Calculated properties

HfTi3N4 (hafnium titanium nitride) in Pm-3m / r2SCAN / heat of formation -1.9 eV atom⁻¹
AsHf2SiTe2 in P-4m2 / r2SCAN+rVV10 / total magnetic moment per atom 0.0 Bohr magnetons per atom
BaSrSn6 in P-6m2 / r2SCAN / volume per atom 31 Å^3/atom
ZrNiAl-type LaPtSn / PBEsol / logarithmically averaged phonon energy ħω_log 9.9 meV / electron–phonon coupling constant times mean square phonon energy 22 meV²
Li2PtH6 (lithium hexahydridoplatinate(IV)) in Fm-3m / r2SCAN / dS/dΩ of the strongest Raman line within 1800–2800 cm⁻¹ 1860.7 10⁻⁹ per cm and steradian
Zn2ScNbO6 in R3 / r2SCAN, at 0 K, by one route / spontaneous polarization 69.7 μC cm⁻²
BaZnO2 (barium zincate) in Cmcm / r2SCAN / calculated band gap Eg 1.7 eV
KPdH4 in P4/mmm / r2SCAN / volume per atom 11 Å^3/atom
ThRu4Sb12 (thorium ruthenium antimonide) in Im-3 / PBEsol, at 300 K with vibrations / mean atomic volume at T = 300 K from the PBEsol functional with lattice vibrations 23.47 Å^3/atom
Li8SnO6 in R-3 / r2SCAN+rVV10 / volume per atom 9 Å^3/atom [expt.: volume = 8.77 Å³/atom (diffraction)]
Li2YBiS4 (lithium yttrium bismuth sulfide) in R-3m / PBE / valence-band DOS effective mass 3.402 m0 / vertical energy spacing from the valence band edge to the next band below 0.71 eV
B2K3O6Sm in Pnma / r2SCAN (remark: 4f moments left out) / total magnetic moment per atom 0.0 Bohr magnetons per atom